{"formula": "In2Se3", "sg": "P21/m", "case": "temperature: 300", "xc": "Boltzmann equation in PET-MAD, on a structure that the potential relaxed and DFT didn't", "mean lattice thermal conductivity at 300 K by the Boltzmann equation in a learned potential [W/(m K)]": 1.45, "lattice thermal conductivity in its best direction at 300 K by the Boltzmann equation in a learned potential [W/(m K)]": 2.49, "lattice thermal conductivity in its worst direction at 300 K by the Boltzmann equation in a learned potential [W/(m K)]": 0.84, "ratio of the best direction's lattice thermal conductivity to the worst's at 300 K by the Boltzmann equation in a learned potential": 2.97, "mean lattice thermal conductivity with one isotope of each element at 300 K by the Boltzmann equation in a learned potential [W/(m K)]": 1.46, "mean width of the phonons, as a share of their frequency, at 300 K by the Boltzmann equation in a learned potential [%]": 3.4, "observed": "In2Se3 (α): thermal conductivity 1.05 W/(m K) (300 K)"}
{"formula": "α-Bi2O3", "sg": "P21/c", "xc": "HSE06", "theoretical least direct gap [eV]": 3.59, "observed": "Bi2O3 (β, tetragonal, P-421c): band gap 2.58 eV"}
{"formula": "SrAgSn", "sg": "P63/mmc", "xc": "r2SCAN+rVV10", "volume [Å³ per atom]": 28.1}
{"formula": "AgSbS2", "sg": "R-3m", "xc": "HSE06", "theoretical band gap [eV]": 0.59, "observed": "AgSbS2 (miargyrite, monoclinic, Cc): band gap 1.72 eV (powder, diffuse reflectance spectroscopy)"}
{"formula": "TaNb5Te4", "sg": "P4mm", "xc": "r2SCAN+rVV10", "magnetic moment [μB per atom]": 0.00}
{"formula": "SrIrN", "sg": "P42/mmc", "xc": "r2SCAN", "magnetic moment [μB per atom]": 0.00}
{"formula": "SrPt", "sg": "Cmcm", "xc": "r2SCAN+rVV10", "density [g/cm³]": 9.06, "energy above competing phases [meV/atom]": 24, "cohesive energy [eV/atom]": 4.86, "states at Fermi level [per eV per atom]": 0.14}
{"formula": "Ca2NH", "sg": "R-3m", "xc": "HSE06", "theoretical band gap [eV]": 2.94}
{"formula": "Bi2Sn2Te5", "sg": "P-3m1", "xc": "r2SCAN+rVV10", "electron effective mass [electron masses]": 0.22}
{"formula": "Ta4SiP", "sg": "P4/mcc", "xc": "PBEsol", "magnetic moment [μB per atom]": 0.00}
{"formula": "InTe", "sg": "P63/mmc", "xc": "r2SCAN+rVV10 with independent particles and HSE06's gap", "electronic permittivity by independent particles": 9.20, "spread of the onset of absorption between polarisations [eV]": 1.14, "limiting solar efficiency of a film 500 nm thick [%]": 22.7, "absorption coefficient at 589 nm [per μm]": 2.78}
{"formula": "BiAl2Se4", "sg": "P4/nnc", "xc": "r2SCAN+rVV10", "highest vibration at Γ, without the longitudinal shift [cm⁻¹]": 449, "strongest Raman line between 120 and 400 cm⁻¹ [cm⁻¹]": 128, "scattering efficiency of the strongest Raman line between 120 and 400 cm⁻¹ [10⁻⁹ per cm and steradian]": 2391.0, "scattering efficiency of all the Raman lines between 120 and 400 cm⁻¹, longitudinal ones aside [10⁻⁹ per cm and steradian]": 4044.1, "share of the strongest Raman line between 120 and 400 cm⁻¹ in the spectrum's area [%]": 37}